Simulation summary

At the DFT (PBEsol) level, TiSnO₄ (No. 31) shows a theoretical band gap of 1.80 eV.
At the r2SCAN meta-GGA level, TiTaPt2Si4 (P2/m) (remark: doubtful: it includes the strain energy of another functional's geometry) shows a formation energy of -0.52 eV per atom.
At the PBE+D3(BJ) level, Sn₃MgO₄ (No. 38) (+0.8% biaxial strain in the (001) plane) shows a longest distance from O to its first shell of neighbours of 2.255 Å and a strain normal to the (001) plane of -0.683 %.
At the HSE06@PBE level, ordered Rb₀.₅Li₀.₅TaO₃ (No. 155) (on the lattice of KLiTa2O6) shows a theoretical smallest direct gap of 4.280 eV.
According to DFT (PBE), Ge₂HfSiN₄O₂ (No. 1) (+2% uniaxial strain along [010]) has a lattice constant a of 5.202 Å, a lattice constant b of 5.827 Å, a lattice constant c of 5.694 Å, a density of 4.799 g/cm³, a mean distance to the nearest neighbour of 1.772 Å and a shortest distance from Ge to its first shell of neighbours of 1.793 Å.
According to DFT-LDA, K₃InCl₆ (No. 225) has a mean electron effective mass of 0.43 electron masses.
According to PBE+D3(BJ), CuAlF₄ (No. 65) has a formation energy of -2.49 eV per atom.
According to revPBE, FeCo₃ (No. 221) has a density of states at the Fermi level of 0.952 states/eV per atom, a mean Fermi velocity of 3.338 10⁵ m/s, a spin polarisation near the Fermi level of -67.68 % and a largest spin moment on one atom of 2.677 μB.
At the DFT (PBE) level, GeC (No. 6) shows a lattice constant a of 5.014 Å, a lattice constant b of 2.817 Å, a lattice constant c of 7.540 Å, a density of 5.532 g/cm³, a mean distance to the nearest neighbour of 1.829 Å and a β of the conventional cell of 107.4 °.
According to r2SCAN meta-GGA, AlB2-type MgB₂ (No. 191) has a volume of 9.6 Å³ per atom. As measured, it has a volume of 9.68 Å³/atom (diffraction).
According to DFT (PBEsol), AlB2-type ZrB₂ (+3.6% uniaxial strain along [11-20]) has a lowest optical phonon at the zone centre (negative if imaginary) of 438.6 cm⁻¹.
According to DFT-LDA, ordered In₀.₆Ga₀.₄P (No. 119) has a hole mass (harmonic mean over directions) of 0.164 m_e.
At the DFT-LDA level, Mg6S2Se3Te (P3m1) shows a bulk modulus of 51 GPa.
According to DFT (PBE), ordered Ge₁.₅Sn₁.₅N₄ (No. 174) has a volume of 14.7 Å³ per atom.
At the PET-OMat-S+D3(BJ) (machine-learned potential) level, ordered W₀.₅Mo₀.₅SSe (No. 187) (+3% biaxial strain in the (0001) plane) shows a volume of 19.5 Å³ per atom.
At the MACE-MPA-0 (machine-learned potential) level, HfNb₂O₆ (No. 21) shows a formation energy of -2.69 eV per atom.
According to DFT-LDA, LaScO₃ (No. 167) (on the lattice of LaLuO3) has a hole mass (harmonic mean over directions) of 0.838 m_e.
At the DFT (PBEsol) level, a sheet of Sb2SeTe2 (+1.5% uniaxial strain along a shortest lattice vector) (remark: doubtful) shows an ionization potential of 4.96 eV.
At the HSEsol level, W2Se3Te (Pmm2) shows a theoretical band gap of 1.26 eV.
According to mBJ, TiSiN₂O (No. 9) has a hole mass (harmonic mean over directions) of 2.536 m_e.
According to SevenNet-l3i5 (machine-learned potential), Ga4PAsSb2 (R3m) has a shear modulus (Hill average) of 24.80 GPa, a Young's modulus (Hill average) of 63.83 GPa, an elastic constant C11 of 87.31 GPa, an elastic constant C12 of 34.79 GPa, an elastic constant C13 of 28.92 GPa and an elastic constant C33 of 89.23 GPa.
According to DFT (PBEsol), TaNb₂CN₂ (No. 187) (+3% biaxial strain in the (0001) plane) has a lattice constant a of 3.050 Å, a lattice constant c of 8.483 Å, a density of 9.882 g/cm³, a mean distance to the nearest neighbour of 2.240 Å, a shortest distance from N to its first shell of neighbours of 2.231 Å and a longest distance from N to its first shell of neighbours of 2.295 Å.
At the DFT (PBEsol) level, an atomically thin sheet of ordered In₀.₇₅Ga₀.₂₅S (remark: doubtful) shows an ionization potential of 6.43 eV.
At the DFT (PBEsol) level, ordered W₀.₂₅Mo₀.₇₅N (No. 10) shows a lattice constant a of 4.905 Å, a lattice constant b of 2.835 Å, a lattice constant c of 5.663 Å, a density of 11.13 g/cm³, a mean distance to the nearest neighbour of 2.159 Å and a β of the conventional cell of 90.02 °.